| crystal | symmetry | system | method | remark | result | measured |
|---|---|---|---|---|---|---|
| Au2CuSn3 | Cm | -2% biaxial strain in the (010) plane | DFT (PBEsol) | - | volume 20.8 Å³/atom | - |
| Pb3Hg2S5 | C2/m | - | r2SCAN meta-GGA | - | mean distance from the S site to its 6 nearest neighbours 2.905 Å | - |
| PdPtSeTe | Pmm2 | on the lattice of PdPtSTe | r2SCAN meta-GGA | - | density of states within about 0.2 eV of the Fermi level 0.102 states/eV per atom | - |
| CrNbS2Se2 | P3m1 | - | rev-vdW-DF2 | - | density 5.380 g/cm³; mean distance to the nearest neighbour 2.435 Å; lattice constant a 3.262 Å; lattice constant c 12.29 Å; mean distance from the Nb site to its 6 nearest neighbours 2.517 Å | - |
| BiSbSeTe2 | - | two-dimensional crystal | HSE06 hybrid DFT | doubtful | ionization energy 5.62 eV | - |
| InGa3Al2N6 | P3m1 | - | HSE06@PBE | - | computed smallest direct gap 2.159 eV | - |
| CuGaO2 | P3m1 | - | DFT (PBE) | - | volume 12.5 Å³/atom | CuGaO2 (R-3m): volume = 11.32 Å³/atom (diffraction) |
| RbF | F-43m | - | DFT (PBE) | - | static dielectric constant 4.0 | RbF (Fm-3m): static permittivity = 6.48 (290 K) |
| AuCuSn8 | C222 | -0.8% uniaxial strain along [010] | DFT (PBE) | - | volume 25.4 Å³/atom | - |
| antifluorite dicopper selenide | Fm-3m | - | SevenNet-l3i5 (machine-learned potential) | - | elastic constant C11 60.56 GPa; elastic constant C12 85.20 GPa; elastic constant C44 -3.01 GPa | - |
| K4PbTe3 | I4/mcm | - | PET-OMAD-S (machine-learned potential) | - | bulk modulus 18 GPa | - |
| lead(II) metasilicate | Pm-3m | +1.6% biaxial strain in the (111) plane, other dimensions held | PET-OMat-S (machine-learned potential) | - | energy relative to the unstrained cell 8.304 meV/atom; mean in-plane stress, positive in tension 7.654 GPa | - |
| B-tantalum(V) oxide | - | - | DFT (PBEsol) | - | hole mass (harmonic mean over directions) 3.811 m_e | - |
| SrAl2HfO6 | P4/mmm | - | DFT (PBEsol) | doubtful | hole mass (harmonic mean over directions) 0.830 m_e | - |
| Ag3Sb | Pmm2 | - | DFT (PBEsol) | - | lattice constant a 3.188 Å; lattice constant b 4.674 Å; lattice constant c 5.064 Å; density 9.800 g/cm³; mean distance to the nearest neighbour 2.897 Å | a = 3.008, b = 4.828, c = 5.214 Å (on the paper's own axes), density = 9.74 g/cm³ (dyscrasite) |
| AgSn2 | P6/mmm | at 4 GPa | DFT (PBE) | - | density of states within about 0.2 eV of the Fermi level 0.400 states/eV per atom | - |